| formula | space group | measured | theory | volume per atom [Å³ per atom] |
|---|---|---|---|---|
| Al2BeSiN4 | No. 82 | - | HSE06+D3 | 9.1 |
| OsTa4 | No. 87 | - | r2SCAN | 17.1 |
| Pb5Sb3O12F | No. 176 | - | r2SCAN | 17.4 |
| TcTi2Hf | No. 71 | - | r2SCAN | 17.4 |
| GaTi6C4 | No. 59 | - | r2SCAN | 12.3 |
| Sn23FeGe8Te32 | No. 8 | - | r2SCAN+rVV10 | 30.8 |
| Mo2Tl2TeO9 | No. 14 | - | r2SCAN+rVV10 | 16.1 |
| ZnAg2SiS4 | No. 31 | - | HSE06 | 21.1 |
| Co36O37 | Cm | - | r2SCAN+U | 12.0 |
| Rh2Sr3Sb3 | No. 63 | - | r2SCAN+rVV10 | 26.3 |
| Sc5As4S | No. 71 | - | r2SCAN | 20.0 |
| GaCoNd | No. 62 | - | r2SCAN | 19.4 |
| MnVB3 | No. 63 | - | r2SCAN | 8.0 |
| Bi2Pt2Ba | No. 11 | - | r2SCAN | 26.4 |
| Zr8Cr8CuAg7S32 | No. 42 | - | r2SCAN | 20.4 |
| Y2Cu2Zn | Immm | - | r2SCAN+rVV10 | 19.3 |
| Pd7MnP2 | No. 139 | - | r2SCAN | 15.1 |
| Fe3Ca3N5 | No. 1 | - | r2SCAN | 13.1 |
| ThY4N4 | No. 87 | - | r2SCAN | 17.1 |
| CaLa2SnO6 | R3 | - | r2SCAN | 15.2 |
| V5Rb3O14 | No. 157 | volume 15.76 Å³/atom (296 K, diffraction) | r2SCAN | 15.8 |
| Cu8V7WO32 | P1 | - | r2SCAN+U+rVV10 | 10.8 |
| Ga2Sc7Te2 | No. 44 | - | r2SCAN | 22.8 |
| Zr9O2N4 | No. 12 | - | r2SCAN | 14.5 |
| ordered Hf2.5Zr0.5C2 | No. 12 | - | r2SCAN | 15.0 |
| ZnBa2Si2O7 | No. 15 | volume 14.81 Å³/atom (293 K, diffraction) | r2SCAN+rVV10 | 14.7 |
| Ga4CdSb4Se | No. 8 | - | HSE06 | 29.0 |
| Mn2Co3Al | P-3m1 | - | r2SCAN | 11.4 |
| TiZr15Lu16O56 | No. 8 | - | r2SCAN | 15.7 |
| FeAl6 | Cmcm | - | revTPSS | 14.7 |
| LaAsS | No. 62 | - | r2SCAN+rVV10 | 23.7 |
| SnBi11F36 | No. 5 | - | r2SCAN0 | 12.8 |